Simulation summary

| compound | space group | system | theory | remark | result | experimental value |
|---|---|---|---|---|---|---|
| Cl1 Co1 O6 Sr1 | P312, #149 | - | MS2 | - | mean electron effective mass 1.07 electron masses | - |
| NaLiAgBi | F-43m | on the lattice of NaLiAgSb | HSE06 | - | calculated band gap 0.00 eV | - |
| iron manganese boride FeMn₃B₂ | Fmm2, #42 | - | HSE06 | - | volume 8.3 Å³ per atom | - |
| Ta-Au-Pt-Pd compound TaAuPtPd | I4̄m2, #119 | - | SevenNet-0 (machine-learned potential) | - | volume 16.2 Å³ per atom | - |
| ordered Mg₀.₅Cd₀.₅GeP₁.₅As₀.₅ | P1, #1 | uniaxial [010] strain of +4.5% | B1WC | - | calculated smallest direct gap 1.694 eV | - |
| CaScAg2Pb2 | P-3m1 | - | r²SCAN | - | density 8.092 g/cm³; mean distance to the nearest neighbour 2.939 Å; lattice constant a 4.771 Å; lattice constant c 7.445 Å; mean distance from the Ag site to its 7 nearest neighbours 2.939 Å | - |
| CuAg3In2 | P2/m | - | r²SCAN | - | electron-phonon coupling constant λ 0.440; electrons' mean free path at 300 K 12.39 nm | - |
| hafnium tin sulfide HfSnS₄ | P3m1, #156 | uniaxial [11̄00] strain of +3% | r2SCAN+D3(BJ) | without LO-TO splitting | highest zone-center phonon frequency 352 cm⁻¹ | - |
| Au2 S2 Se1 Sn1 | Cmc2₁, #36 | - | HSE06 | - | calculated band gap 2.22 eV | - |
| As4 Be1 Ge2 Zn1 | I4̄, #82 | +1% strain along [110], no Poisson relaxation | PBEsol | without LO-TO splitting | highest zone-center phonon frequency 508 cm⁻¹ | - |
| KHBr2 | R-3m | - | r2SCAN+D3(BJ) | without LO-TO splitting | highest zone-center phonon frequency 870 cm⁻¹ | - |
| 4H-SnS2 | P63mc | +1.5% shear strain between [1-100] and [11-20] | PET-OMat-S+D3(BJ) (machine-learned potential) | without LO-TO splitting | highest zone-center phonon frequency 358 cm⁻¹ | unstrained SnS2 (P-3m1): highest zone-centre phonon 339 cm⁻¹ (single crystal, room-temperature far-infrared reflectivity) |
| Ta-Au compound Ta₂Au₃ | Fmmm, #69 | - | PET-OMAD-S (machine-learned potential) | - | volume 17.0 Å³ per atom | - |
| chalcopyrite CuBSe₂ | - | (100) in-plane biaxial strain of -4.5%, no out-of-plane cell relaxation | HISS+SOC | - | calculated band gap 2.31 eV | - |
| ordered ZnSe₀.₅Te₀.₅ | P4̄m2, #115 | uniaxial [001] strain of +0.5% | CHGNet 0.3.0 (machine-learned potential) | - | volume 26.6 Å³ per atom | - |
| ordered Na₀.₅K₀.₅TaS₂ | P3̄m1, #164 | - | PET-MAD-S 1.6 (machine-learned potential) | - | shear modulus (Hill average) 48.69 GPa; Young's modulus (Hill average) 120.5 GPa; elastic constant C11 151.7 GPa; elastic constant C12 56.79 GPa; elastic constant C13 31.23 GPa; elastic constant C33 148.2 GPa | - |
| Ag2 O4 Si1 Zn1 | Pc, #7 | (001) plane strained biaxially by +3% | r²SCAN | without LO-TO splitting | highest zone-center phonon frequency 915 cm⁻¹ | - |
| ordered Ta₀.₄Nb₀.₆ | Fmmm, #69 | - | r²SCAN | - | formation energy 0.00 eV per atom | - |
| B2 Ga3 P3 Sb2 | R3m, #160 | (0001) plane strained biaxially by +0.5% | HSE06 | - | calculated band gap 0.00 eV | - |
| GaAlP2 | P-4m2 | +1% biaxial strain in the (001) plane | r²SCAN | - | volume 20.6 Å³ per atom | - |
| Cs2SnF3Br | I4mm | - | r²SCAN | - | density 4.102 g/cm³; mean distance to the nearest neighbour 2.695 Å; lattice constant a 4.525 Å; lattice constant c 20.62 Å; mean distance from the F site to its first shell of neighbours 2.243 Å | - |
| Ba-Sr-Bi compound Ba₂SrBi₂ | P3̄m1, #164 | - | AFQMC | - | cohesive energy 3.115 eV/atom | - |
| Mo3 S6 Te2 Ti1 | P3m1, #156 | (0001) plane strained biaxially by -1.5% | r2SCAN+D3(BJ) | - | strain normal to the (0001) plane 0.621 % | - |
| full-Heusler MnCo₂Ge | - | (001) plane strained biaxially by -4.5% | PET-OMat-S (machine-learned potential) | - | volume 11.4 Å³ per atom | - |
| CaZn2Ge2 | C2/m | - | rVV10 | doubtful: it includes the strain energy of another functional's geometry | formation energy -0.28 eV per atom | - |
| Ca1 La1 O6 Sb1 Zn1 | Cm, #8 | - | HISS+SOC | - | elastic Debye temperature 448.0 K | - |
| CdZnHg2SeTe3 | Cm | - | r²SCAN | - | volume 32.0 Å³ per atom | - |
| La4 N2 Se3 | C2/c, #15 | - | PET-OMAD-S (machine-learned potential) | - | formation energy -1.72 eV per atom | - |
| K2TiTeO6 | Fm-3m | - | LDA | doubtful: it includes the strain energy of another functional's geometry | formation energy -2.22 eV per atom | - |
| gold gallium telluride AuGaTe₂ | I4̄2d, #122 | - | r²SCAN | - | lattice constant a 6.260 Å; lattice constant c 12.28 Å; density 7.206 g/cm³; mean distance to the nearest neighbour 2.675 Å; mean distance from Te to its 4 nearest neighbours 2.694 Å | - |
| RbLiMgSe2 | I-4m2 | - | LDA | - | formation energy -1.32 eV per atom | - |
| Ge1 S1 | P3m1, #156 | - | M06-SX | - | calculated band gap 1.18 eV | Ge1 S1 (Pnma): band gap 1.77 eV (298 K) |